First-principles data

| Compound | Symmetry | Functional | MLIP-relaxed volume [Å³ per atom] | ML-potential energy of formation for structures optimised with the same potential [eV/atom] | MLIP energy above competing phases (MLIP-relaxed structures) [meV/atom] | lab value |
|---|---|---|---|---|---|---|
| GdO3H3 | Pmc21 | the learned potential PET-OMATPES, at its own relaxed structure and not DFT's | 11.42 | -1.940 | 117 | GdO3H3 (P63/m): volume = 9.00 Å³/atom (diffraction) |
| Y3SbO3F3 | R3m | the learned potential PET-MAD, at its own relaxed structure and not DFT's | 15.62 | -3.762 | 51 | - |
| Rb3Cu2Ti2Cl13 (rubidium copper titanium chloride) | Pmm2 | the learned potential PET-MAD, at its own relaxed structure and not DFT's | 25.89 | -1.760 | 24 | - |
| K3U4O13 (potassium uranium oxide) | I4/mmm | the learned potential PET-OMATPES, at its own relaxed structure and not DFT's | 15.01 | -3.072 | 111 | - |